{"formula": "VTa₄Ge₃", "sg": "C2/c", "xc": "r²SCAN", "lattice parameter a [Å]": 11.23, "b-axis lattice constant [Å]": 10.06, "lattice parameter c [Å]": 5.005}
{"formula": "Zn₆HgS₅Se₂", "sg": "Cm", "case": "N substitutional on S (site 1 of 5), on 1 of 15 sublattice sites", "xc": "HSE06", "computed widest band gap in the vicinity of the Fermi level [eV]": 1.324, "computed HOMO-LUMO energy gap ΔEHL [eV]": 0.000}
{"formula": "ZnCd₃Se₂Te₂", "sg": "Pm", "case": "S substitutional on Se (next to 3 Cd and 1 Zn), on 1 of 8 sublattice sites", "xc": "r2SCAN+SOC", "remark": "doubtful: it includes the strain energy of another functional's geometry", "substitution energy E_sub [eV]": -0.06}
{"formula": "orthorhombic HgO", "case": "Co substitutional on Hg, on 1 of 16 sublattice sites", "xc": "rVV10", "total magnetic moment per cell [Bohr magnetons]": 3, "largest local spin magnetic moment μ_spin [Bohr magnetons]": 2.334}
{"formula": "Al₃Ga₂P₅(100)", "sg": "C2", "case": "thickness t = 12.9 Å", "xc": "HSE06", "computed E_gap [eV]": 1.12}
{"formula": "CuNiYLa(110)", "sg": "Amm2", "case": "thickness t = 8.5 Å", "xc": "r2SCAN+rVV10", "DOS near EF (about ±0.2 eV) [states/eV per atom]": 0.994}
{"formula": "VCoSrBaO₆", "sg": "F4̄3m", "xc": "SG4", "θD^el [K]": 599.4}
{"formula": "L12 Pt₃Cr", "xc": "MVS", "net magnetic moment μ [Bohr magnetons per atom]": 0.79, "experiment": "net moment 0.63 μB/atom (from the magnetisation, on an annealed alloy)"}
{"formula": "Rb2KRhCl6", "sg": "P-3m1", "case": "(10-10) surface, 12.1 Å film", "xc": "PBEsol", "ionisation energy [eV]": 5.12}
{"formula": "D019 Mn₃Ge", "case": "Co substitutional on Ge, on 1 of 6 sublattice sites", "xc": "HSE06", "DOS near EF (about ±0.4 eV) [states/eV per atom]": 0.415, "spin polarization near EF [%]": -33.12, "largest local spin magnetic moment μ_spin [Bohr magnetons]": 3.859}
{"formula": "Pd₁₂V", "sg": "Im3̄", "xc": "PET-OMAD-S (machine-learned potential)", "E_form [eV atom⁻¹]": -0.05}
{"formula": "Cr₂MnSe₄", "sg": "P1̄", "xc": "AM05", "largest local spin magnetic moment μ_spin [Bohr magnetons]": 3.806}
{"formula": "CuY₂O₄", "sg": "Cmce", "case": "Lu substitutional on Y, on 1 of 8 sublattice sites", "xc": "PBEsol", "DOS near EF (about ±0.4 eV) [states/eV per atom]": 0.152}
{"formula": "CoCdOS(100)", "sg": "P4/nmm", "case": "thickness t = 11.2 Å", "xc": "PBEsol", "computed E_gap [eV]": 0.00}
{"formula": "Sn₄TeS₇", "sg": "P3m1", "xc": "HISS+SOC", "computed direct gap Eg,dir [eV]": 1.597}
{"formula": "HgAg₂SiSe₄(100)", "sg": "I4̄2m", "case": "thickness t = 11.7 Å", "xc": "HSE06", "computed direct gap Eg,dir [eV]": 1.640}
{"formula": "MgSnSi2O7", "sg": "C2", "case": "Ge substituting for Si, 1 in 6", "xc": "MACE-MPA-0+D3(BJ) (machine-learned potential)", "substitution energy E_sub [eV]": 3.41}
{"formula": "InCu₄Au", "sg": "F4̄3m", "case": "Sn substitutional on In, on 1 of 4 sublattice sites", "xc": "r²SCAN", "substitution energy E_sub [eV]": 0.34}
{"formula": "SnNbY(100)", "sg": "P4/nmm", "case": "thickness t = 6.2 Å", "xc": "PBEsol+DMFT", "maximum dynamically screened moment of a d shell in the paramagnetic state [Bohr magnetons]": 0.273, "max. instantaneous d moment [Bohr magnetons]": 1.829, "quasiparticle mass renormalization": 1.098}
{"formula": "PtLaGe₃(100)", "sg": "I4mm", "case": "thickness t = 4.5 Å", "xc": "HISS", "workfunction [eV]": 4.43}
{"formula": "Y5Rh2O12", "sg": "C2/m", "xc": "HSE06", "net magnetic moment μ [Bohr magnetons per atom]": 0.16}
{"formula": "Al₃PdNi₂Zr₃", "sg": "P6̄2m", "xc": "r²SCAN", "reflectance R at λ = 589 nm [%]": 59.09, "refractive index n (λ = 589 nm)": 3.757, "extinction coefficient k at 589 nm": 3.755, "refractive index n (λ = 193 nm)": 1.314, "extinction coefficient k at 193 nm": 1.826}
{"formula": "MoSnS₃Se", "sg": "C2/m", "xc": "rVV10", "DOS near EF (about ±0.4 eV) [states/eV per atom]": 0.494}
{"formula": "AuCu", "sg": "I41/amd", "xc": "r2SCAN+D3(BJ)-ATM", "DOS near EF (about ±0.2 eV) [states/eV per atom]": 0.270, "Fermi velocity averaged over the Fermi surface [10⁵ m/s]": 11.84}